Calculations on NiCu4 in C2/m, monoclinic (+1% (100) biaxial strain) with DFT (LDA) yield an a of 8.206 Å, a lattice constant b of 2.501 Å, a length of lattice vector c of 6.126 Å, a crystallographic density D_x of 9.591 g/cm³, an average nearest-neighbour interatomic distance of 2.456 Å and a minimum first-shell coordination distance d_min of Ni of 2.450 Å.

With DFT (PBE), we obtain for a sheet of VSeTe (uniaxial strain of +2% parallel to the shortest primitive vector) an a of 3.539 Å, a lattice constant b of 5.962 Å, an average nearest-neighbour interatomic distance of 2.577 Å, a separation of the outermost nuclei along the surface normal of 3.519 Å, a minimum first-shell coordination distance d_min of V of 2.499 Å and a longest V–X distance (X = first-shell neighbor) of 2.714 Å.

Calculations on NbW in Cmmm, orthorhombic ([010] axis strained uniaxially by +0.75%) with DFT (PBEsol) yield an a of 3.200 Å, a lattice constant b of 4.549 Å, a length of lattice vector c of 4.523 Å, a crystallographic density D_x of 13.96 g/cm³, an average nearest-neighbour interatomic distance of 2.770 Å and a minimum first-shell coordination distance d_min of W of 2.770 Å.

Calculations on Eu2GeSe4 in P21 with PBE+U yield an a of 7.040 Å, a lattice constant b of 7.259 Å, a length of lattice vector c of 8.456 Å and a cell angle beta (conventional cell) of 107.9 °. Experiment gives it a = 6.922, b = 7.054, c = 8.367 Å (single crystal, 295 K, single-crystal X-ray diffraction, on the paper's own axes).

With DFT (PBEsol), we obtain for KLaHf2O6 in P4/mmm an a of 4.061 Å, a length of lattice vector c of 8.219 Å, a crystallographic density D_x of 7.730 g/cm³ and an average nearest-neighbour interatomic distance of 2.196 Å.

With PBE+U, we obtain for AgTl2CrF6 in Fm-3m, cubic an a of 8.795 Å.

With DFT (r2SCAN), we obtain for CaAl2 in P6/mmm, hexagonal (starting from the P6/mmm structure) an a of 4.586 Å, a length of lattice vector c of 3.768 Å, a crystallographic density D_x of 2.275 g/cm³, an average nearest-neighbour interatomic distance of 2.849 Å and a shortest Al nearest-neighbor distance of 2.648 Å. In experiments on CaAl2 (Fd-3m), the density is 2.405 g/cm³ (X-ray density).

Calculations on ordered PdGe0.5Si0.5 in P2_1/m, monoclinic (-1.2% (001) biaxial strain) with DFT (PBEsol) yield an a of 5.598 Å, a lattice constant b of 3.432 Å, a length of lattice vector c of 6.258 Å, a crystallographic density D_x of 8.660 g/cm³, an average nearest-neighbour interatomic distance of 2.446 Å and a minimum first-shell coordination distance d_min of Pd of 2.417 Å.

Calculations on Lu2V3Cu9P7 in Pm, monoclinic with DFT (PBE) yield an a of 9.486 Å, a lattice constant b of 3.671 Å, a length of lattice vector c of 9.491 Å and a cell angle beta (conventional cell) of 120.0 °.

With DFT (PBE), we obtain for SnGe2Se3 in Cm, monoclinic (-1.6% (001) biaxial strain) an a of 17.77 Å, a lattice constant b of 4.001 Å, a length of lattice vector c of 4.314 Å, a crystallographic density D_x of 5.524 g/cm³, an average nearest-neighbour interatomic distance of 2.699 Å and a minimum first-shell coordination distance d_min of Se of 2.644 Å.

Calculations on Ru2NiAl3 in Cmmm, orthorhombic (-0.75% (001) biaxial strain) with DFT (PBEsol) yield an a of 4.069 Å, a lattice constant b of 12.24 Å, a length of lattice vector c of 3.036 Å, a crystallographic density D_x of 7.507 g/cm³, an average nearest-neighbour interatomic distance of 2.513 Å and a minimum first-shell coordination distance d_min of Ru of 2.486 Å.

Calculations on InB3N4 in R3m, rhombohedral (at 3 GPa) with DFT (PBE) yield an a of 2.780 Å, a length of lattice vector c of 28.62 Å, a crystallographic density D_x of 5.285 g/cm³, an average nearest-neighbour interatomic distance of 1.596 Å and an average of the 4 shortest interatomic distances from the In site of 2.072 Å.

Calculations on Mn3Co2Ni7 in P2/m, monoclinic (-1.6% (001) biaxial strain) with DFT (PBEsol) yield an a of 4.873 Å, a lattice constant b of 3.411 Å, a length of lattice vector c of 7.857 Å, a crystallographic density D_x of 9.222 g/cm³, an average nearest-neighbour interatomic distance of 2.425 Å and a minimum first-shell coordination distance d_min of Mn of 2.419 Å.

With PBE+D3(BJ), we obtain for CdBiO2Cl in P2_1/m, monoclinic ([001] axis strained uniaxially by -1%) an a of 6.109 Å, a lattice constant b of 4.217 Å, a length of lattice vector c of 7.529 Å, a crystallographic density D_x of 6.773 g/cm³, an average nearest-neighbour interatomic distance of 2.255 Å and a minimum first-shell coordination distance d_min of Cl of 2.534 Å. Experimentally, CdBiO2Cl (P21/m) has a = 7.588, b = 4.14, c = 6.059 Å (293 K, powder X-ray diffraction, on the paper's own axes).

With DFT (PBE), we obtain for hexagonal tungsten(VI) oxide in P6/mmm, hexagonal an a of 7.459 Å, a length of lattice vector c of 3.834 Å, a crystallographic density D_x of 6.251 g/cm³, an average nearest-neighbour interatomic distance of 1.919 Å, a minimum first-shell coordination distance d_min of W of 1.917 Å and a longest W–X distance (X = first-shell neighbor) of 1.920 Å. As measured, WO3 (P6/mmm) has a = 7.298, c = 3.899 Å (powder, diffraction). As measured, WO3 (P21/c) has a density of 7.16 g/cm³ (crystalline, approximate).

With PBE+U, we obtain for GdCo4P12 in Im-3, cubic an a of 7.802 Å.

With DFT (PBEsol), we obtain for RbAgI2 in P-3m1 (at 1 GPa) an a of 4.455 Å, a length of lattice vector c of 7.932 Å, a crystallographic density D_x of 5.446 g/cm³, an average nearest-neighbour interatomic distance of 3.138 Å, a minimum first-shell coordination distance d_min of Rb of 3.518 Å and a longest Rb–X distance (X = first-shell neighbor) of 3.966 Å.

Calculations on CuPd2AuSn2 in P-3m1 (at 2.5 GPa) with DFT (r2SCAN) yield an a of 4.601 Å, a length of lattice vector c of 5.505 Å, a crystallographic density D_x of 11.70 g/cm³, an average nearest-neighbour interatomic distance of 2.696 Å, a minimum first-shell coordination distance d_min of Sn of 2.668 Å and a longest Sn–X distance (X = first-shell neighbor) of 3.060 Å.

Calculations on In2AlAsSb2 in F222 with DFT (PBEsol) yield an a of 3.080 Å, a lattice constant b of 7.846 Å, a length of lattice vector c of 23.82 Å, a crystallographic density D_x of 6.634 g/cm³, an average nearest-neighbour interatomic distance of 2.809 Å and a minimum first-shell coordination distance d_min of Al of 2.798 Å.

With PBE+D3(BJ), we obtain for WMoSe4 in Pmmn (-1% uniaxial strain along [010]) an a of 3.281 Å, a lattice constant b of 12.63 Å, a length of lattice vector c of 5.684 Å, a crystallographic density D_x of 8.400 g/cm³, an average nearest-neighbour interatomic distance of 2.528 Å and a minimum first-shell coordination distance d_min of Mo of 2.527 Å.

Calculations on Ga2B2N3As in Pmm2, orthorhombic (at 4 GPa) with rVV10 yield an a of 3.082 Å, a lattice constant b of 6.406 Å, a length of lattice vector c of 5.402 Å, a crystallographic density D_x of 4.328 g/cm³, an average nearest-neighbour interatomic distance of 1.718 Å and a minimum first-shell coordination distance d_min of B of 1.479 Å.

With DFT (PBE), we obtain for Li2TaNbO6 in Amm2, orthorhombic an a of 5.674 Å, a lattice constant b of 6.635 Å, a length of lattice vector c of 7.633 Å, a crystallographic density D_x of 4.435 g/cm³, an average nearest-neighbour interatomic distance of 1.912 Å and a minimum first-shell coordination distance d_min of Li of 1.989 Å.

Calculations on CoPt3Ge4 in Pm (+1.6% biaxial strain in the (010) plane) with DFT (PBE) yield an a of 5.698 Å, a lattice constant b of 3.609 Å, a length of lattice vector c of 6.257 Å, a crystallographic density D_x of 12.06 g/cm³, an average nearest-neighbour interatomic distance of 2.461 Å and a minimum first-shell coordination distance d_min of Pt of 2.431 Å.

Calculations on Pt2CuAl6 in I4/mmm, tetragonal (-0.75% (001) biaxial strain) with DFT (PBE) yield an a of 4.129 Å, a length of lattice vector c of 17.93 Å, a crystallographic density D_x of 6.690 g/cm³, an average nearest-neighbour interatomic distance of 2.537 Å, a minimum first-shell coordination distance d_min of Cu of 2.514 Å and a longest Cu–X distance (X = first-shell neighbor) of 2.514 Å.